DFT results

Crystal & Symmetry & System & Functional & Remark & Result & measured \\
\hline
CoCuIn₂ & P4/mmm & - & LDA & not the ground state & magnetic moment 0.13 μB/atom & - \\
AlAsGa₃P₃ & Cm & biaxial ε∥ = +2.4%, (001) plane & PBE & - & a 8.056 Å; cell parameter along the b axis 8.057 Å; cell length c 6.771 Å; ρ 3.797 g cm⁻³; average nearest-neighbor distance 2.414 Å; shortest Al–neighbor distance in the first coordination shell 2.397 Å & - \\
Bi₃Ga₄InP₂ & R3m & - & PET-MAD-S 1.6 (machine-learned potential) & - & average volume per atom 28.3 Å^3/atom & - \\
Al₂Ga₃Sb₅ & Imm2 & - & PBE0@PBE & - & calculated energy gap 1.67 eV & Al0.4Ga0.6Sb (alloy, F-43m): band gap = 1.16 eV (300 K, cast ingot, p-type 8.6e17 to 2.8e18 cm-3, optical) \\
BeCdZnSe3 & P3m1 & - & PBEsol & without LO-TO splitting & highest Γ-point phonon frequency 519 cm-1 & - \\
mercuric sulfide (HgS) & I4/mmm & - & PET-OMAD-S (machine-learned potential) & doubtful: it includes the strain energy of another functional's geometry & formation energy -0.06 eV atom⁻¹ & HgS (α (cinnabar), P3121): formation enthalpy = -58.2 kJ/mol, or -0.302 eV/atom (298 K) \\
silver antimony selenide (AgSbSe₂) & P4/mmm & under uniaxial strain of +1.5% in the [110] direction & r2SCAN+D4 & - & average DOS within approximately ±0.2 eV of the Fermi level 0.271 states/eV per atom; mean carrier speed at the Fermi energy 4.055 10⁵ m/s; E_strain 1.639 meV/atom; applied uniaxial stress (σ > 0 for tension) 1.475 GPa & - \\
Hf₃N₅Zr₂ & R3̄m & - & MACE-MPA-0 (machine-learned potential) & without LO-TO splitting & highest Γ-point phonon frequency 476 cm-1 & - \\
NbSiO4 & Cmmm & - & PBE & - & average DOS within approximately ±0.2 eV of the Fermi level 0.209 states/eV per atom & - \\
CdO₂Sn & P4/nmm & lattice fixed to that of MgSnO₂ & rev-vdW-DF2 & - & average nearest-neighbor distance 2.182 Å; average Cd-site bond length (4 nearest neighbors) 2.141 Å & - \\
calcium carbonate (CaCO₃) & Pnma & biaxial ε∥ = -0.8%, (001) plane & r2SCAN & - & electron effective mass 1.29 m₀ & - \\
tellurium (Te) & C2/m & - & PBE+D3(BJ) & - & ρ 6.752 g cm⁻³; average nearest-neighbor distance 3.128 Å; a 7.651 Å; cell parameter along the b axis 4.447 Å; cell length c 5.533 Å; ∠(a, c) of the conventional cell 90.24 degrees & Te (A8, P3121): density = 6.23 g/cm³ (X-ray) \\
N₂TaTi & R3̄m & - & PBE & - & average volume per atom 10.2 Å^3/atom & - \\
BaPb & Cmcm & biaxial ε∥ = -1.6%, (001) plane & MACE-MPA-0 (machine-learned potential) & - & E_strain 3.454 meV/atom; average in-plane normal stress (+ tensile, − compressive) -0.828 GPa & - \\
hexagonal close-packed magnesium metal & - & - & PBE & - & average volume per atom 22.9 Å^3/atom & volume = 23.79 Å³/atom (diffraction) \\
HfNbO4 & I41/amd & - & PET-OMAD-S (machine-learned potential) & - & average volume per atom 10.3 Å^3/atom & - \\